Computed values

1. Bi2Te3 (bismuth telluride), isolated sheet: GGA-PBEsol ionization energy 5.39 eV
2. M'-yttrium tantalate (P2/c, monoclinic), (010) face, 10.8 Å film: LDA ionization energy 7.73 eV
3. Hf4ZrSe10 (C2/m, monoclinic), isolated sheet, 2 layers: rev-vdW-DF2 ionization energy 5.66 eV
4. SnGeO4 (Cmmm, orthorhombic), (100) face, 12.9 Å film: HSE06@PBE ionization energy 9.34 eV
5. In2Ga3PAs4 (R3m, rhombohedral), (11-20) face, 6.1 Å film: HSE06+D3(BJ) ionization energy 5.45 eV
6. 3R-molybdenum disulfide (R3m, rhombohedral), isolated sheet, 1 layer: LDA ionization energy 6.15 eV; vs lab value: MoS2 (2H monolayer, P63/mmc): ionisation energy 6.02 eV (monolayer, UPS)
7. Cu2InGaO4 (P-3m1, trigonal), (10-10) face, 10.9 Å film: GGA-PBEsol ionization energy 5.09 eV
8. SrCaTi2O6 (I-42m, tetragonal), (100) face, 10.9 Å film: r²SCAN ionization energy 6.52 eV
9. GeSb2SeTe3 (R3m), sheet, 1 layer: rev-vdW-DF2 (remark: doubtful) ionization energy 5.25 eV
10. SnGeSb2Te5 (Cm, monoclinic), (010) face, 6.1 Å film: GGA-PBEsol ionization energy 4.38 eV
11. Bi3SbSeTe5 (Cm), (010) surface, 4.3 Å film: GGA-PBE ionization energy 4.98 eV
12. rocksalt yttrium nitride (Fm-3m, cubic), (001) face, 9.8 Å film: WC ionization energy 2.92 eV
13. Sb2AsClBr2 (Pmn21), sheet, 1 layer: PBEsol+D3(BJ) (remark: doubtful: the cell's symmetry or starting geometry may have kept it from a lower structure) ionization energy 4.56 eV
14. TiSiC2 (P3m1, trigonal), (11-20) face, 9.7 Å film: GGA-PBE ionization energy 4.24 eV
15. SnSiGe2 (I-42d, tetragonal), (110) face, 4.2 Å film, hydrogen-capped: GGA-PBE ionization energy 4.99 eV
16. NaCl-type lutetium nitride, (110) face, 10.1 Å film: GGA-PBE ionization energy 3.04 eV
17. MgZn4Te5 (R3m), (11-20) surface, 8.7 Å film: r²SCAN ionization energy 5.57 eV
18. HfPtGe2 (Pmn21, orthorhombic), (100) face, 3.9 Å film: rev-vdW-DF2 ionization energy 4.39 eV
19. B2NP (P3m1, trigonal), (11-20) face, 8.6 Å film: HSE06@PBE ionization energy 5.02 eV
20. As2Se3 (arsenic triselenide), neutral Se vacancy defect (Vac_Se) (site 2 of 3) in a sheet, 30-atom cell: r²SCAN ionization energy 4.94 eV
21. SnPb2Se2Te (Immm, orthorhombic), (100) face, 8.7 Å film: r²SCAN ionization energy 4.20 eV
22. WS2 (tungsten disulfide) (P63/mmc, hexagonal), isolated sheet, 3 layers: LDA ionization energy 5.24 eV; vs lab value: WS2 (R3m): ionisation energy 5.74 eV (film, 1 layer)
23. rocksalt lithium iodide, (110) face, 17.0 Å film: PBEsol+D3 ionization energy 5.47 eV; vs lab value: LiI (Fm-3m): ionisation energy 7.3 eV (photoemission threshold)
24. HfZrPtS6, isolated sheet: r²SCAN ionization energy 6.67 eV
25. Mo2SSe3 (P21/m, monoclinic), isolated sheet, 1 layer: PBE+D3(BJ) (remark: doubtful) ionization energy 5.26 eV
26. Ga2SeS, neutral S-on-Se antisite in a sheet, 48-atom cell: LDA ionization energy 5.71 eV
27. LiPN2 (I-42d), (110) surface, 9.7 Å film: PBE+D3(BJ) ionization energy 6.06 eV
28. SnGeSi (Ima2, orthorhombic), (100) face, 4.1 Å film, hydrogen-capped: GGA-PBE ionization energy 4.94 eV
29. In2AlN3 (Cmc21, orthorhombic), (100) face, 15.4 Å film: LDA ionization energy 5.40 eV
30. Al2NP (R3m, rhombohedral), (11-20) face, 5.2 Å film: GGA-PBEsol ionization energy 5.22 eV
31. Fe2SbAsS2 (Pc, monoclinic), (010) face, 5.8 Å film: GGA-PBE (remark: doubtful) ionization energy 4.75 eV
32. TiGeO4 (Cmmm), (010) surface, 9.6 Å film: GGA-PBEsol ionization energy 7.47 eV